Computed values

Compound  Space group  System  Functional  Remark  Result  measured
intermetallic TiCoNi₂  P4/mmm, no. 123  constrained to the TiNi₂Pd lattice  SevenNet-0 (machine-learned potential)  doubtful: it relaxed to a cell whose proportions differ from the given one's by over 8%  Hill-averaged shear modulus G_H 36.91 GPa; E_Hill 101.8 GPa; C11 176.4 GPa; C12 96.91 GPa; C13 143.7 GPa; C33 197.1 GPa  -
scandium silver telluride ScAgTe₂  P3m1, no. 156  -  GGA-PBEsol  -  Hill-averaged shear modulus G_H 14.59 GPa; E_Hill 40.23 GPa; C11 74.41 GPa; C12 40.10 GPa; C13 46.90 GPa  -
TiPt4Cu  F-43m  -  EAM (force field)  -  Hill-averaged shear modulus G_H 30.97 GPa; E_Hill 87.16 GPa; C11 195.4 GPa; C12 137.4 GPa; C44 32.33 GPa; Poisson's ratio (Hill) 0.407  -
strontium uranium manganese oxide Sr₂UMnO₆  Fm3̄m, no. 225  -  SevenNet-l3i5 (machine-learned potential)  -  Hill-averaged shear modulus G_H 40.36 GPa; E_Hill 106.8 GPa; C11 152.6 GPa; C12 74.77 GPa; C44 41.36 GPa; Poisson's ratio (Hill) 0.323  -
CdZn₃S₂Te₂  R3m, no. 160  -  Stillinger-Weber (force field)  -  Hill-averaged shear modulus G_H 30.88 GPa; E_Hill 82.73 GPa; C11 147.9 GPa; C12 73.66 GPa; C13 56.58 GPa; C33 115.2 GPa  -
strontium copper gold oxide Sr₂CuAuO₄  C2/m, no. 12  -  SevenNet-l3i5 (machine-learned potential)  -  Hill-averaged shear modulus G_H 31.00 GPa; E_Hill 82.27 GPa; Poisson's ratio (Hill) 0.327; longitudinal acoustic velocity (polycrystalline average) 4.277 km s⁻¹; polycrystalline transverse sound velocity 2.169 km s⁻¹; θ_D from elastic constants 288.8 K  -
intermetallic TaMnIrNi  Pmmm, no. 47  -  PET-OMat-S (machine-learned potential)  -  Hill-averaged shear modulus G_H 104.3 GPa; E_Hill 265.3 GPa; Poisson's ratio (Hill) 0.272; longitudinal acoustic velocity (polycrystalline average) 4.759 km s⁻¹; polycrystalline transverse sound velocity 2.666 km s⁻¹; θ_D from elastic constants 368.6 K  -
intermetallic Ir₈Co  I4/mmm, no. 139  -  PET-OMat-S (machine-learned potential)  -  Hill-averaged shear modulus G_H 200.7 GPa; E_Hill 495.7 GPa; C11 602.1 GPa; C12 128.8 GPa; C13 205.3 GPa; C33 524.5 GPa  -
Rb₃ClBr₂  P3̄m1, no. 164  -  LDA  -  Hill-averaged shear modulus G_H 8.65 GPa; E_Hill 22.62 GPa; C11 30.87 GPa; C12 10.90 GPa; C13 16.76 GPa  -
Zn₂Cd₃S₃Te₂  R3m, no. 160  -  PET-OMAD-S (machine-learned potential)  -  Hill-averaged shear modulus G_H 19.15 GPa; E_Hill 51.33 GPa; C11 81.46 GPa; C12 38.42 GPa; C13 36.04 GPa; C33 99.68 GPa  -
intermetallic Hf₂Rh₂Zn  P4/mbm, no. 127  -  PET-OMat-S (machine-learned potential)  -  Hill-averaged shear modulus G_H 24.00 GPa; E_Hill 68.07 GPa; C11 143.0 GPa; C12 131.2 GPa; C13 132.4 GPa; C33 184.2 GPa  -
magnesium cadmium mercury oxide Mg₂CdHg₃O₆  C2/m, no. 12  -  MACE-MPA-0 (machine-learned potential)  -  Hill-averaged shear modulus G_H 24.94 GPa; E_Hill 68.25 GPa; Poisson's ratio (Hill) 0.369; longitudinal acoustic velocity (polycrystalline average) 3.892 km s⁻¹; polycrystalline transverse sound velocity 1.776 km s⁻¹; θ_D from elastic constants 241.5 K  -
ZnMg5Se4Te2  P3m1  -  GGA-PBEsol  -  Hill-averaged shear modulus G_H 14.38 GPa; E_Hill 38.99 GPa; C11 64.57 GPa; C12 36.12 GPa; C13 32.13 GPa  -
Al3In3N3P2As  P1  -  PET-OMat-S (machine-learned potential)  -  Hill-averaged shear modulus G_H 41.81 GPa; E_Hill 106.4 GPa; Poisson's ratio (Hill) 0.272; empirically estimated Vickers hardness 6.314 GPa; longitudinal acoustic velocity (polycrystalline average) 5.348 km s⁻¹; polycrystalline transverse sound velocity 2.991 km s⁻¹  -
UAsS  I4/mmm  -  SevenNet-l3i5 (machine-learned potential)  -  Hill-averaged shear modulus G_H 53.11 GPa; E_Hill 130.5 GPa; C11 138.9 GPa; C12 54.27 GPa; C13 40.37 GPa; C33 176.0 GPa  -
potassium thiogallate (KGaS₂)  C2, no. 5  -  PET-MAD-S 1.6 (machine-learned potential)  -  Hill-averaged shear modulus G_H 7.34 GPa; E_Hill 19.27 GPa; Poisson's ratio (Hill) 0.313; longitudinal acoustic velocity (polycrystalline average) 3.395 km s⁻¹; polycrystalline transverse sound velocity 1.772 km s⁻¹; θ_D from elastic constants 188.5 K  -
Ba2MnWO6  I4/mmm  -  r²SCAN  not the ground state  Hill-averaged shear modulus G_H 66.85 GPa; E_Hill 172.4 GPa; highest spin magnetic moment among all atomic sites 4.362 μ_B; Poisson's ratio (Hill) 0.290; longitudinal acoustic velocity (polycrystalline average) 5.551 km s⁻¹; polycrystalline transverse sound velocity 3.021 km s⁻¹  Ba2MnWO6 (Fm-3m): ordered moment 4.5 μB (for Mn, give or take 0.1, at 2 K, by neutron diffraction, on a powder)
bismuth antimonate (BiSbO₄)  Cmc2₁, no. 36  -  MACE-MPA-0+D3(BJ) (machine-learned potential)  -  Hill-averaged shear modulus G_H 72.50 GPa; E_Hill 180.1 GPa; Poisson's ratio (Hill) 0.242; longitudinal acoustic velocity (polycrystalline average) 5.116 km s⁻¹; polycrystalline transverse sound velocity 2.985 km s⁻¹; θ_D from elastic constants 414.7 K  -
lithium lanthanum sulfide LiLaS₂  R3̄m, no. 166  -  MACE-MPA-0+D3(BJ) (machine-learned potential)  -  Hill-averaged shear modulus G_H 23.88 GPa; E_Hill 61.06 GPa; C11 91.46 GPa; C12 36.27 GPa; C13 28.54 GPa; C33 57.74 GPa  -
RaAg₂SiSe₄  I222, no. 23  -  PET-MAD-S 1.6 (machine-learned potential)  doubtful: it relaxed to a cell whose proportions differ from the given one's by over 8%  Hill-averaged shear modulus G_H 14.65 GPa; E_Hill 39.44 GPa; Poisson's ratio (Hill) 0.346; longitudinal acoustic velocity (polycrystalline average) 3.248 km s⁻¹; polycrystalline transverse sound velocity 1.576 km s⁻¹; θ_D from elastic constants 174.4 K  -
strontium calcium titanium oxide SrCaTiO₄  Cmcm, no. 63  constrained to the SrCaGeO₄ lattice  GGA-PBEsol  -  Hill-averaged shear modulus G_H 87.79 GPa; E_Hill 225.9 GPa; Poisson's ratio (Hill) 0.286; longitudinal acoustic velocity (polycrystalline average) 7.970 km s⁻¹; polycrystalline transverse sound velocity 4.360 km s⁻¹  -
yttrium iridium silicide Y₄Ir₇Si₆  Im3̄m, no. 229  -  PET-OMAD-S (machine-learned potential)  -  Hill-averaged shear modulus G_H 107.0 GPa; E_Hill 266.8 GPa; C11 294.0 GPa; C12 116.2 GPa; C44 121.1 GPa; Poisson's ratio (Hill) 0.247  -
magnesium cobalt palladium boride MgCoPd₂B  P4/mmm, no. 123  -  PET-OMat-S (machine-learned potential)  -  Hill-averaged shear modulus G_H 51.32 GPa; E_Hill 137.6 GPa; C11 292.5 GPa; C12 70.90 GPa; C13 71.60 GPa; C33 284.5 GPa  -
Be₃ZnSTe₃  R3m, no. 160  -  r²SCAN  -  Hill-averaged shear modulus G_H 40.28 GPa; E_Hill 99.59 GPa; C11 121.9 GPa; C12 34.83 GPa; C13 30.74 GPa  -
intermetallic NiPt₇Sn  Imm2, no. 44  -  MACE-MPA-0 (machine-learned potential)  -  Hill-averaged shear modulus G_H 48.59 GPa; E_Hill 135.7 GPa; Poisson's ratio (Hill) 0.397; longitudinal acoustic velocity (polycrystalline average) 3.950 km s⁻¹; polycrystalline transverse sound velocity 1.635 km s⁻¹; θ_D from elastic constants 220.1 K  -
cesium potassium fluoride CsK₂F₃  P3̄m1, no. 164  -  PET-MAD-S 1.6+D3(BJ) (machine-learned potential)  -  Hill-averaged shear modulus G_H 15.01 GPa; E_Hill 39.13 GPa; C11 53.46 GPa; C12 21.00 GPa; C13 26.41 GPa; C33 44.80 GPa  -
titanium cobalt boride TiCo₂B₄  Immm, no. 71  -  PET-OMat-S (machine-learned potential)  -  Hill-averaged shear modulus G_H 175.2 GPa; E_Hill 431.9 GPa; Poisson's ratio (Hill) 0.233; longitudinal acoustic velocity (polycrystalline average) 9.083 km s⁻¹; polycrystalline transverse sound velocity 5.362 km s⁻¹; θ_D from elastic constants 879.4 K  -
niobium platinum silicide Nb₂PtSi₂  Immm, no. 71  -  PET-OMat-S (machine-learned potential)  -  Hill-averaged shear modulus G_H 81.67 GPa; E_Hill 215.8 GPa; Poisson's ratio (Hill) 0.321; longitudinal acoustic velocity (polycrystalline average) 5.771 km s⁻¹; polycrystalline transverse sound velocity 2.964 km s⁻¹; θ_D from elastic constants 395.4 K  -
Sr₂AsBr  R3̄m, no. 166  -  SevenNet-l3i5 (machine-learned potential)  -  Hill-averaged shear modulus G_H 14.88 GPa; E_Hill 38.33 GPa; C11 49.19 GPa; C12 19.95 GPa; C13 20.96 GPa; C33 49.23 GPa  -
CsGeO₆Br  P312, no. 149  constrained to the CsGeO₆I lattice  r²SCAN  -  Hill-averaged shear modulus G_H 29.51 GPa; E_Hill 73.79 GPa; C11 151.7 GPa; C12 51.11 GPa; C13 9.80 GPa; C33 60.35 GPa  -
ZrPo  P6₃/mmc, no. 194  -  WC  -  Hill-averaged shear modulus G_H 47.34 GPa; E_Hill 119.8 GPa; C11 128.7 GPa; C12 45.69 GPa; C13 68.26 GPa; C33 154.4 GPa  -
Ti4WCo  Cmmm  -  MACE-MPA-0 (machine-learned potential)  -  Hill-averaged shear modulus G_H 46.11 GPa; E_Hill 124.7 GPa; Poisson's ratio (Hill) 0.352; longitudinal acoustic velocity (polycrystalline average) 5.065 km s⁻¹; polycrystalline transverse sound velocity 2.422 km s⁻¹; θ_D from elastic constants 326.7 K  -